First-principles data

With r²SCAN+D3(BJ), we obtain for ZnGa2GeO6 (space group No. 164) (remark: without LO-TO splitting) a highest-frequency Γ mode without LO–TO splitting of 829 cm^-1.

With DFT-LDA, we obtain for MgTe (space group No. 166) (+0.5% biaxial strain in the (0001) plane) an energy relative to the unstrained structure of 0.397 meV/atom and an average in-plane normal stress (+ tensile, − compressive) of 0.406 GPa.

With TM, we obtain for ordered BaZr0.5Ti0.5O3 (space group No. 225) (-1.5% uniaxial strain along [111]) a V/N of 13.7 Å^3/atom.

With GGA-PBEsol, we obtain for Pd3In (space group Pmm2) a V/N of 15.8 Å^3/atom.

Calculations on fluorite-type SrCl2 (space group No. 225) (-3% biaxial strain in the (001) plane) with optB88-vdW yield a V/N of 27.3 Å^3/atom. When unstrained SrCl2 (Fm-3m) is measured, the volume is 28.23 Å³/atom (diffraction).

With MS2, we obtain for Cu3VS3Te (space group No. 160) (remark: doubtful: it includes the strain energy of another functional's geometry) a formation energy per atom of -0.46 eV atom⁻¹.

Calculations on Ba4O3 (space group No. 215) (+3.6% biaxial strain in the (111) plane, other dimensions held) with r2SCAN meta-GGA yield a lowest optical-branch frequency at the BZ center (negative for an imaginary mode) of 77.66 cm^-1.

With PET-MAD-S 1.6+D3(BJ) (machine-learned potential), we obtain for NaYLuF7 (space group No. 38) a lowest optical-branch frequency at the BZ center (negative for an imaginary mode) of -101.2 cm^-1.

With r2SCAN meta-GGA, we obtain for ordered In0.6Al0.4As0.2Sb0.8 (space group No. 160) a V/N of 31.4 Å^3/atom.

With GGA-PBEsol, we obtain for Ag2Sc2SSe3 (space group C2) a formation energy per atom of -0.97 eV atom⁻¹.

Calculations on Be3Mg3S5Te (space group No. 156) with r²SCAN0 yield a calculated VBM–CBM gap of 3.44 eV.

With r2SCAN meta-GGA, we obtain for Y3Sc2GaN6 (space group No. 65) a calculated lowest direct band-gap energy E_dir of 0.757 eV.

With SevenNet-l3i5 (machine-learned potential), we obtain for MgLa3O (space group Pm-3m) a lowest optical-branch frequency at the BZ center (negative for an imaginary mode) of 51.13 cm^-1.

Calculations on rock-salt SrO (space group Fm-3m) (-0.5% uniaxial strain along [110]) with rigid-ion Morse (force field) yield an energy relative to the unstrained structure of 0.117 meV/atom and a longitudinal stress in uniaxial tension (+) or compression (−) of -0.440 GPa.

With r2SCAN meta-GGA, we obtain for Sc2InTe (space group R3m) an electronic density of states near the Fermi level (within about 0.2 eV) of 0.743 states/eV per atom, a direction-averaged ωp of 2.655 eV, an unscreened plasma energy in the basal plane of 2.770 eV, an intraband plasma frequency ωp (E ∥ c) of 2.407 eV, a product of resistivity and electron mean free path, averaged over directions of 22.71 10⁻¹⁶ Ω m² and a bulk resistivity × MFP, basal plane of 20.05 10⁻¹⁶ Ω m².

With r²SCAN+rVV10, we obtain for HfMo2O8 (space group No. 164) (remark: doubtful: it relaxed to a cell whose proportions differ from the given one's by over 8%) a V/N of 15.0 Å^3/atom.

Calculations on BaMg2As2O8 (space group No. 148) with GGA-PBEsol yield a hole effective mass mh* harmonically averaged over directions of 1.832 m₀, an isotropic shear modulus μ (Hill approximation) of 43.76 GPa, a Hill-averaged Young's modulus of 106.1 GPa, an elastic constant C11 of 179.6 GPa and an elastic constant C12 of 60.47 GPa.

With HSE06 hybrid DFT, we obtain for NaBaScWO6 (space group No. 216) a V/N of 13.0 Å^3/atom.

With r2SCAN meta-GGA, we obtain for ordered BeZnTe0.5Se1.5 (space group No. 6) an a-axis lattice constant of 6.447 Å, a b of 3.882 Å, a unit cell dimension c of 6.785 Å, a density of 5.019 g/cm³, a mean nearest-neighbor separation of 2.337 Å and a conventional-cell β of 90.42 degrees.

With r2SCAN meta-GGA, we obtain for Ir5Pt (space group No. 65) (+2% biaxial strain in the (001) plane) an a-axis lattice constant of 3.932 Å, a b of 11.84 Å, a unit cell dimension c of 3.791 Å, a density of 21.75 g/cm³, a mean nearest-neighbor separation of 2.696 Å and a shortest Ir–X distance (X in the first shell) of 2.678 Å.

Calculations on Au2HgCl2Br2 (space group C2) (on the lattice of Ag2HgCl2Br2) with GGA-PBEsol yield a calculated lowest direct band-gap energy E_dir of 1.575 eV.

Calculations on CrGaV2O8 (space group No. 12) with PBEsol+U yield a net spin moment of 0.25 μ_B/atom.

With SevenNet-0 (machine-learned potential), we obtain for LaAuCu2 (space group R3m) a formation energy per atom of -0.36 eV atom⁻¹.

Calculations on NiSi2 (space group Cmce) with GGA-PBEsol yield a formation energy per atom of -0.42 eV atom⁻¹. Measurements on NiSi2 (Fm-3m) find a formation enthalpy of -87.7 kJ/mol.

With r2SCAN meta-GGA, we obtain for MnNi3Ga2 (space group No. 164) (+1.5% biaxial strain in the (0001) plane, other dimensions held) a mean nearest-neighbor separation of 2.473 Å, a shortest Ni–X distance (X in the first shell) of 2.452 Å and a longest center-to-vertex distance in the Ni coordination polyhedron of 3.088 Å.

Calculations on TaGa (space group No. 63) with r2SCAN meta-GGA yield a resistivity ρ at 300 K of 21.5 uOhm cm.

Calculations on Ag3Al2GaS6 (space group No. 157) with WC (remark: doubtful: it includes the strain energy of another functional's geometry) yield an energy relative to the composition-weighted average of AgAlS2 and AgGaS2 in their P3m1 forms of 1.364 meV/atom.

Calculations on ordered Mg0.5Cd0.5S (space group No. 1) with PET-MAD-S 1.6 (machine-learned potential) yield a V/N of 23.4 Å^3/atom.

Calculations on Ba2Ag2S2Se (space group C2/m) (+3% biaxial strain in the (001) plane) with N12 yield a calculated VBM–CBM gap of 1.21 eV.

Calculations on ordered TiS0.5SeTe0.5 (space group No. 156) with PBEsol+SOC yield an electronic density of states near the Fermi level (within about 0.2 eV) of 0.401 states/eV per atom.

With WC, we obtain for K4CdBi2 (space group No. 166) a formation energy per atom of -0.38 eV atom⁻¹.

Calculations on LaCuAl3 (space group No. 42) with SG4 yield a V/N of 19.2 Å^3/atom.